Simulation summary

## orthorhombic Bi2Se3 in Pnma, sheet, 1 layer
rVV10 results
cleavage energy: 0.51 J m⁻²

## HfZrO4 in P21/c, (001) surface, 8.1 Å film
LDA results
valence band maximum below the vacuum level: 6.67 eV

## Sn2HfS5Se in P3m1, substitutional Br impurity at the Se site, substitution level 1/4
MACE-MPA-0+D3(BJ) (machine-learned potential) results
substitution energy E_sub: -0.74 eV

## Ru2TaTi in P4/mmm, (110) facet, 4.3 Å thick layer
GGA-PBE results
remark: doubtful: it includes the strain energy of another functional's geometry
E_surf: 2.17 J m⁻²

## Au2SrAs2 in P4/nmm, (100) facet, 6.8 Å thick layer
revPBE+D3(BJ) results
remark: doubtful: it includes the strain energy of another functional's geometry
E_surf: 1.01 J m⁻²

## rocksalt rubidium chloride, (001) facet, 16.4 Å thick layer
GGA-PBE results
valence band maximum below the vacuum level: 5.97 eV

## ordered Sn0.5Si0.125Ge0.375O2 in Imm2
HSE results
remark: doubtful: it includes the strain energy of another functional's geometry
E_mix (ref. SnGeO4 and SnSiO4, both Immm): 4.820 meV/atom

## ScCu2InO4 in P2/m, neutral O interstitial, 32-atom cell
GGA-PBE results
largest displacement magnitude among host-lattice atoms: 0.373 Å

## CoNiB in Ima2, (010) surface, 7.5 Å film
GGA-PBE results
⟨dNN⟩: 1.999 Å
vertical distance between the film's topmost and bottommost nuclei: 6.507 Å
smallest interatomic separation: 1.891 Å

## spinel sodium tungstate
HSE06@PBE results
calculated largest gap near EF: 6.488 eV
calculated energy gap between occupied and unoccupied states: 6.488 eV

## Fe3Pd in Fm-3m
SevenNet-l3i5 (machine-learned potential) results
average volume per atom: 12.8 A^3/atom
expt.: Fe3Pd (Pm-3m): volume 13.91 Å³/atom (diffraction)

## SnGeNBr, 2D sheet
GGA-PBEsol results
remark: doubtful: it includes the strain energy of another functional's geometry
mixing energy relative to isostructural Sn2NBr and Ge2NBr sheets: 10.93 meV/atom

## CoFeLi2O4 in C2/m
GGA-PBEsol results
smallest interatomic separation: 1.907 Å

## Cu4Co in C2/m
MACE-MPA-0 (machine-learned potential) results
G_VRH: 55.40 GPa
Hill-averaged Young's modulus: 146.9 GPa

## CdCs4AsP in R3m, (11-20) facet, 6.2 Å thick layer
GGA-PBEsol results
EA: 1.24 eV

## ordered Hf0.5Ti0.5N in P4/mmm, (110) facet, 6.5 Å thick layer
LDA results
work function: 2.75 eV

## Y2ScGaN4 in Cm, (010) surface, 8.1 Å film
HSEsol results
valence band maximum below the vacuum level: 3.98 eV

## ordered InTe0.5Se0.5 in R3m, 2D sheet, layer count 1
r2SCAN+D4 results
remark: doubtful
valence band maximum below the vacuum level: 5.63 eV

## fcc lead, (001) facet, 7.4 Å thick layer
PW91 results
calculated electronic band gap: 0.00 eV
expt.: bulk Pb (Fm-3m): band gap 0 eV (a metal, no gap)

## α-tungsten disilicide, (110) facet, 6.8 Å thick layer
GGA-PBEsol results
electronic density of states near the Fermi level (within about 0.2 eV): 0.701 states/eV per atom

## Ta2O5 in Pmmn, (010) surface, 19.5 Å film
MACE-MPA-0 (machine-learned potential) results
remark: doubtful
E_surf: 0.69 J m⁻²

## zirconia (ZrO2) in P42/nmc, neutral Zr vacancy, 24-site supercell, μ_O at the O-rich limit
rSCAN results
remark: doubtful: it includes the strain energy of another functional's geometry
formation enthalpy: 5.62 eV

## ordered W0.5Mo0.5S1.25Se0.75 in P3m1, neutral W vacancy (next to 6 S), 48-atom supercell
r²SCAN results
remark: doubtful: the moment doesn't fit the electron count, so bands are partly filled on this k-mesh
net spin magnetic moment per cell: 1.363 μ_B
maximum spin magnetic moment on a single atom: 0.100 μ_B

## magnesium metavanadate (MgV2O6) in C2/m, (010) facet, 6.9 Å thick layer
GGA-PBEsol results
EA: 4.87 eV